{"formula": "CsLaNF", "sg": "No. 160", "case": "under uniaxial strain of +1.5% in the [11-20] direction", "xc": "CHGNet 0.3.0 (machine-learned potential)", "volume [Å³/atom]": 23.1}
{"formula": "Ti2ZrNbGe2Si6", "sg": "No. 21", "case": "(010) in-plane biaxial strain of +1.6%, no out-of-plane cell relaxation", "xc": "PW91", "remark": "doubtful: it includes the strain energy of another functional's geometry", "energy relative to the unstrained cell [meV/atom]": -7.654}
{"formula": "Na3BN2", "sg": "P21/c", "case": "-1.6% biaxial strain in the (100) plane", "xc": "rev-vdW-DF2", "electron effective mass [m_e]": 0.45}
{"formula": "Ta3AlC2 MAX phase", "case": "(0001)-plane biaxial strain: -0.75%", "xc": "PET-OMAD-S (machine-learned potential)", "volume [Å³/atom]": 13.0, "observed": "unstrained Ta3AlC2 (P63/mmc): volume 13.32 Å³/atom (293 K, diffraction)"}
{"formula": "ordered LiGa0.5Al0.5Ge", "sg": "No. 160", "case": "applied [11-20]–[0001] shear of +1.8%", "xc": "SevenNet-l3i5+D3(BJ) (machine-learned potential)", "energy relative to the unstrained cell [meV/atom]": 0.495, "shear stress [GPa]": 0.501}
{"formula": "Mn2CuCdSb2", "sg": "R3m", "xc": "PET-OMat-S (machine-learned potential)", "remark": "without LO-TO splitting", "highest zone-center phonon [cm-1]": 200}
{"formula": "TaSiC2", "sg": "No. 156", "case": "(0001)-plane biaxial strain: -1.5%", "xc": "revPBE", "density of states within about 0.2 eV of the Fermi level [states/eV per atom]": 0.237}
{"formula": "AuSb3", "sg": "No. 123", "xc": "GGA-PBEsol", "remark": "doubtful", "density of states within about 0.2 eV of the Fermi level [states/eV per atom]": 0.468, "mean Fermi velocity [10⁵ m/s]": 10.23}
{"formula": "ordered SrHf0.5Ti0.5O3", "sg": "No. 38", "xc": "MACE-MPA-0 (machine-learned potential)", "lowest optical phonon at the zone centre (negative if imaginary) [cm⁻¹]": 69.45}
{"formula": "Li2TaSbO6", "sg": "No. 146", "case": "(0001)-plane biaxial strain: +0.5%", "xc": "DFT-LDA", "strain normal to the (0001) plane [%]": -0.339}
{"formula": "ZrSi3C2Ge2", "sg": "No. 6", "xc": "SevenNet-l3i5 (machine-learned potential)", "bulk modulus [GPa]": 116}
{"formula": "BaCaOSe", "sg": "No. 123", "case": "P = 3 GPa", "xc": "GGA-PBE", "electron effective mass [m_e]": 0.38}
{"formula": "cubic CaRuO3", "sg": "Pm-3m", "case": "on the lattice of SrRuO3", "xc": "r²SCAN", "density of states within about 0.2 eV of the Fermi level [states/eV per atom]": 0.234, "spin polarisation near the Fermi level [%]": -66.83, "largest spin moment on one atom [μB]": 1.186}
{"formula": "B33 ZrNi", "sg": "Cmcm", "xc": "EAM (force field)", "remark": "doubtful: it relaxed to a cell whose proportions differ from the given one's by over 8%", "volume [Å³/atom]": 15.8, "observed": "volume 16.65 Å³/atom (diffraction)"}
{"formula": "ordered Sn0.25Ge0.25Si0.5O2", "sg": "No. 71", "case": "under uniaxial strain of -1% in the [100] direction", "xc": "CHGNet 0.3.0 (machine-learned potential)", "energy relative to the unstrained cell [meV/atom]": 0.960, "uniaxial stress, positive in tension [GPa]": -3.279}
{"formula": "ordered Al0.25Ga0.75N", "sg": "No. 221", "xc": "WC", "calculated smallest direct gap [eV]": 0.929, "observed": "Al0.25Ga0.75N (alloy, P63mc): band gap 3.95 eV (film, 106 nm, 300 K, spectroscopic ellipsometry)"}